DFT results

Task: estimate the HSE06 hybrid DFT result for the (100) surface of orthorhombic hafnium palladium silicide (Hf₂PdSi₂) (space group Immm) (film thickness 7.6 Å).
Answer: calculated energy band gap 0.00 eV

Task: estimate the HSE06 hybrid DFT result for hexagonal yttrium copper aluminum germanide (Y₃CuAl₃Ge₂) (space group P6̄2m).
Answer: calculated energy band gap 0.00 eV

Task: estimate the LAK result for Cs4Sb2O5 (space group Cm).
Answer: calculated energy band gap 3.06 eV

Task: estimate the HSE06 hybrid DFT result for monoclinic Cd₄ZnHgS₄Se₂ (space group Cm).
Answer: calculated energy band gap 1.83 eV

Task: estimate the r2SCAN meta-GGA result for the (010) surface of orthorhombic Nb₃AsP₂ (space group Fdd2) (film thickness 14.3 Å) (remark: doubtful: the gap is so narrow that the bands may be crossed or inverted).
Answer: calculated energy band gap 0.05 eV

Task: estimate the r2SCAN meta-GGA result for cubic Ca₂ScSbO₆ (space group Fm3̄m).
Answer: calculated energy band gap 4.68 eV

Q: What does HSE06 hybrid DFT give for orthorhombic Ta₂Mo₄B₃C (space group Amm2)?
A: The calculated energy band gap is 0.00 eV.

Q: What does HSEsol give for the (010) surface of monoclinic magnesium silver indium sulfide (Mg₂AgInS₄) (space group Cm) (film thickness 8.1 Å)?
A: The calculated energy band gap is 2.55 eV.

Q: What does HSE06 hybrid DFT give for the (100) surface of orthorhombic lithium ozonide (LiO₃) (space group Imm2) (film thickness 6.8 Å)?
A: The calculated energy band gap is 0.00 eV.

Task: estimate the HSE06 hybrid DFT result for a (112̄0) thin film of intermetallic MgIr₂Zn₆ (~7 Å thick ({10-10} of the parent hexagonal lattice), outermost Zn replaced by Ag).
Answer: calculated energy band gap 0.00 eV

Q: What does HSE06+D3(BJ) give for a 2D sheet of rhombohedral TaBSe (space group R3̄m) (1-layer slab)?
A: The calculated energy band gap is 0.00 eV.

Task: estimate the r2SCAN meta-GGA result for the (100) surface of tetragonal rubidium lithium tungsten oxide (RbLiWO₄) (space group I4̄) (film thickness 11.5 Å).
Answer: calculated energy band gap 5.18 eV

Task: estimate the MS-PBEl result for AgTaS3 (space group Cmcm).
Answer: calculated energy band gap 0.00 eV

Q: What does HSE06 hybrid DFT give for monoclinic MgCd₄S₃TeSe (space group Pm)?
A: The calculated energy band gap is 1.30 eV.

Task: estimate the HSEsol result for the (010) surface of Cs2BeO2 (space group C2/m) (8.8 Å film).
Answer: calculated energy band gap 2.89 eV

Task: estimate the r2SCAN meta-GGA result for orthorhombic intermetallic Ba₂SrAu₃In₉ (space group Fmm2).
Answer: calculated energy band gap 0.00 eV

Task: estimate the r2SCAN meta-GGA result for a sheet of Hf2TiTe6 (space group C2/m) (2 layers).
Answer: calculated energy band gap 0.00 eV

Task: estimate the HSE06 hybrid DFT result for arsenopyrite-type rhodium diphosphide (space group P2₁/c).
Answer: calculated energy band gap 0.82 eV
Experiment gives it a band gap of 1.0 eV (298 K, one-figure value compiled from Landolt-Börnstein).

Task: estimate the DFT-LDA result for the (010) surface of InAl4As2Sb3 (space group Cm) (6.4 Å film).
Answer: calculated energy band gap 0.24 eV

Q: What does HSE06 hybrid DFT give for a (110) thin film of intermetallic RhPdZnGa (roughly 8 Å in thickness, outermost Ga sites occupied by Sn)?
A: The calculated energy band gap is 0.00 eV.

Q: What does HSE06 hybrid DFT give for tetragonal intermetallic AuCu₃ (space group I4/mmm)?
A: The calculated energy band gap is 0.00 eV.
When AuCu3 (Fm-3m) is measured, the band gap is 0 eV (a metal, no gap).

Q: What does HSE06 hybrid DFT give for the (110) surface of monoclinic Zr₈N₃O₂ (space group C2/m) (film thickness 11.0 Å)?
A: The calculated energy band gap is 0.00 eV.

Q: What does r²SCAN+rVV10 give for tetragonal intermetallic NiAu₄Ag (space group P4/mmm)?
A: The calculated energy band gap is 0.00 eV.

Task: estimate the r2SCAN meta-GGA result for gahnite (zinc aluminate).
Answer: calculated energy band gap 4.78 eV